DFT results

aluminium orthophosphate-34 was studied in r²SCAN+rVV10, where its min ω_opt(Γ) equals 36 cm⁻¹ and its maximum zone-center phonon frequency with LO-TO splitting equals 1256 cm⁻¹. Within r²SCAN+rVV10, Hg2As3Cl (No. 15) is found to have a min ω_opt(Γ) of 28 cm⁻¹ and a maximum zone-center phonon frequency with LO-TO splitting of 265 cm⁻¹. Ga(SO4)F (No. 8) was studied in r²SCAN+rVV10, where its min ω_opt(Γ) equals 99 cm⁻¹ and its maximum zone-center phonon frequency with LO-TO splitting equals 1223 cm⁻¹. NaHg2O2I (P6222) was studied in r²SCAN+rVV10, where its min ω_opt(Γ) equals 19 cm⁻¹ and its maximum zone-center phonon frequency with LO-TO splitting equals 633 cm⁻¹. Within r²SCAN+U, manganese(IV) oxide (No. 205) is found to have a min ω_opt(Γ) of 123 cm⁻¹ and a frequency of the highest optical mode at q = 0 neglecting LO–TO splitting of 804 cm⁻¹. In the lab, MnO2 (lambda, delithiated spinel, Fd-3m) shows a highest zone-centre phonon of 640 cm⁻¹ (powder, ex situ Raman mapping). Within r²SCAN+U+rVV10, Rb2NiFeCl6 (P4/mmm) is found to have a min ω_opt(Γ) of 62 cm⁻¹ and a frequency of the highest optical mode at q = 0 neglecting LO–TO splitting of 277 cm⁻¹. TlLu2CuS4 (No. 63) was studied in r²SCAN+rVV10, where its min ω_opt(Γ) equals 29 cm⁻¹ and its maximum zone-center phonon frequency with LO-TO splitting equals 344 cm⁻¹. Within r²SCAN+rVV10, Ca4SbAsO (No. 107) is found to have a min ω_opt(Γ) of 92 cm⁻¹ and a maximum zone-center phonon frequency with LO-TO splitting of 433 cm⁻¹. Within r²SCAN+rVV10, Cs3(OH)3·2H2O (Amm2) is found to have a min ω_opt(Γ) of 46 cm⁻¹ and a maximum zone-center phonon frequency with LO-TO splitting of 3752 cm⁻¹. Within r²SCAN+D4, PtC2O2Cl2 (No. 63) is found to have a min ω_opt(Γ) of 25 cm⁻¹ and a maximum zone-center phonon frequency with LO-TO splitting of 2217 cm⁻¹. rhombohedral cesium triiodogermanate was studied in r²SCAN+rVV10, where its min ω_opt(Γ) equals 32 cm⁻¹ and its maximum zone-center phonon frequency with LO-TO splitting equals 169 cm⁻¹. Sc3Zr3C2S4 (No. 160) was studied in DFT (r2SCAN), where its min ω_opt(Γ) equals 73 cm⁻¹ and its frequency of the highest optical mode at q = 0 neglecting LO–TO splitting equals 538 cm⁻¹.